First-principles data

1. LaPb2NbO6 (P4/mmm): HSE06 calculated smallest direct gap 0.632 eV
2. Hg6S5Se (P3m1): TASK calculated smallest direct gap 0.287 eV
3. ordered LiTa0.5Nb0.5O3 (R3): HSE06 calculated smallest direct gap 5.044 eV
4. SrCaMoWO8 (I-4): HSE06@PBE calculated smallest direct gap 5.527 eV
5. ordered Zr0.75Ti0.25O2 (Amm2): r2SCAN calculated smallest direct gap 3.299 eV
6. YInGa2O6 (Cm): HSE06@PBE calculated smallest direct gap 3.480 eV
7. Lu4O3S3 (Cm): RPBE calculated smallest direct gap 2.118 eV
8. TiSnO4 (Pnc2), -0.8% uniaxial strain along [010]: PBE calculated smallest direct gap 2.858 eV
9. YScGaN3 (P3m1), on the lattice of YScInN3: HSE06 calculated smallest direct gap 3.006 eV
10. ordered PbZr0.5Ti0.5O3 (P4mm): HSE06 calculated smallest direct gap 4.204 eV
11. Zn3SeTe2 (I-4m2), -1.2% uniaxial strain along [001]: rev-vdW-DF2 calculated smallest direct gap 1.031 eV
12. TlAuSnF6 (P3m1): PBE calculated smallest direct gap 1.797 eV
13. CsGaF4 (I-4m2): GW (G0W0 from PBE) calculated smallest direct gap 9.649 eV
14. WO3 (Pm-3m), +1% biaxial strain in the (001) plane: GW (G0W0 from PBE) calculated smallest direct gap 1.901 eV [measured: unstrained WO3 (P21/c): smallest direct gap 3.5 eV (direct optical gap, photoelectrochemical)]
15. ordered Sn0.5Si0.25Ge0.25O2 (Immm), -2.25% biaxial strain in the (001) plane: HSE06@PBE calculated smallest direct gap 3.947 eV
16. PbSi4C7 (P-6): PBE+D3(BJ) calculated smallest direct gap 0.230 eV
17. HgBr2 (P4_2/nmc), -2% biaxial strain in the (001) plane: HSE06@PBE calculated smallest direct gap 2.436 eV [measured: unstrained HgBr2 (Cmc21): band gap 3.5 eV (end member of Hg(Br,I)2 series)]
18. InPS4 (I-4), at 1 GPa: r2SCAN calculated smallest direct gap 2.830 eV [measured: InPS4 (I-4) at ambient pressure: band gap 3.44 eV]
19. HfGeZr2O8 (P1): LDA calculated smallest direct gap 3.878 eV
20. ScIn2AlO6 (R3), +2% uniaxial strain along [0001]: PBE0 calculated smallest direct gap 4.953 eV
21. Si3GeO8 (C2), on the lattice of SnSi3O8: PBE calculated smallest direct gap 4.804 eV
22. InAl7N8 (P3m1): HSE06@PBE calculated smallest direct gap 2.600 eV
23. CsYF4 (R-3m): HSE06@PBE calculated smallest direct gap 9.320 eV
24. Sc2In3BN6 (Cm): PBE calculated smallest direct gap 1.010 eV
25. ordered InGa0.5Al0.5S3 (P-6m2): HSE06@PBE calculated smallest direct gap 1.036 eV
26. h-BN (P6_3/mmc), -1.5% uniaxial strain along [1-100]: HSE06@PBE calculated smallest direct gap 4.883 eV [measured: BN (hexagonal (h-BN), P63/mmc): smallest direct gap 6.45 eV (film, doped, 300 K, photocurrent excitation spectroscopy)]
27. Ge5SiP6 (Cm), -1.2% uniaxial strain along [100]: PBE0@PBE calculated smallest direct gap 1.353 eV
28. ordered Si0.5Ge0.5 (P3m1), +1.5% biaxial strain in the (0001) plane: GW (G0W0 from PBEsol) calculated smallest direct gap 1.099 eV
29. B1 LiBr: LDA (VWN) calculated smallest direct gap 4.874 eV [measured: band gap 7.6 eV]
30. AlSe, 2D sheet: PBEsol calculated smallest direct gap 2.591 eV
31. GeBi3SbSe7 (P3m1): PBE0@PBE (remark: doubtful: the step to a band edge, which was taken from another method's bands, may not hold here) calculated smallest direct gap 0.870 eV
32. thortveitite-type Mg2As2O7, +1.6% uniaxial strain along [100], other dimensions held: HSE06@PBE calculated smallest direct gap 5.065 eV